crystal  symmetry  case  theory  remark  result  observed
C10H7F2N3O  P-1  at a pressure of 1 GPa  HSE03  doubtful  harmonic mean of the directional hole effective masses 2.085 mₑ  -
Sr4In2Zn6Sn3Ge5  Fmm2  on the lattice of Sr4In2Au6Sn3Ge5  r2SCAN meta-GGA  doubtful  density of states within about 0.4 eV of the Fermi energy 0.284 states/eV per atom  -
IrRhIn4  P4/mmm  -  DFT (PBEsol)  -  atomic volume 20.9 Å³ per atom  -
Al4PAsSb2  Amm2  at a pressure of 1 GPa  HSE06 hybrid DFT  -  calculated VBM–CBM gap 1.29 eV  -
CaSn2Te3  P-3m1  -  DFT-LDA  -  energy at which optical absorption first reaches 10 per micrometre 1.410 eV; optical reflectance for 589 nm light 58.62 %; real refractive index (589 nm) 5.851; extinction coefficient k at 589 nm 3.101; real refractive index (193 nm) 1.095; extinction coefficient k at 193 nm 1.453  -
Ba2SrPbS4  P2/m  -  r2SCAN meta-GGA  -  θ_D from elastic constants 257.0 K  -
W2Ti  Cmcm  same cell size and shape as W2Mo  HSE06 hybrid DFT  -  calculated VBM–CBM gap 0.00 eV  -
CsTlZn2Sb2  P-3m1  -  DFT (PBEsol)  -  atomic volume 31.4 Å³ per atom  -
silver tricyanomethanide  Ima2  at a pressure of 4 GPa  rev-vdW-DF2  -  length of lattice vector a 7.856 angstrom; lattice parameter b 8.468 angstrom; cell parameter along the c axis 6.396 angstrom; calculated density 3.090 g/cm^3; average distance from each atom to its closest neighbor 1.309 angstrom; d_min(N–first shell) 1.166 angstrom  AgC4N3 (Ima2): a = 8.064, b = 9.777, c = 6.279 Å (single crystal, 100 K, single-crystal X-ray diffraction, on the paper's own axes)
BeCuGaSe3  P1  Cm order with 71% unlike pairs  r2SCAN meta-GGA  -  atomic volume 20.2 Å³ per atom  -
Ba9Ge4O  I4/m  ε_[001] = +1.5%, uniaxial  HSE06 hybrid DFT  -  ⟨ε_⊥⟩ -0.480 %  -
HfMoVS6  P312  -  r2SCAN+rVV10  -  magnetization M 0.33 μB per atom  -
C4H12F4O2Se2Sn2  P-1  -  PET-MAD-S 1.6+D3(BJ) (machine-learned potential)  -  atomic volume 11.8 Å³ per atom  -
Sc4AsSe4  C2/m  -  PET-OMAD-S (machine-learned potential)  -  atomic volume 21.7 Å³ per atom  -
Mg4Pt2PdAu  R-3m  -  PET-OMat-S (machine-learned potential)  -  atomic volume 16.4 Å³ per atom  -
Mn2ReAl5  Amm2  -  DFT (PBEsol)  -  density of states within about 0.4 eV of the Fermi energy 0.565 states/eV per atom; spin polarization P close to the Fermi level -6.67 %; largest single-site spin moment (m_max) 2.443 μ_B  -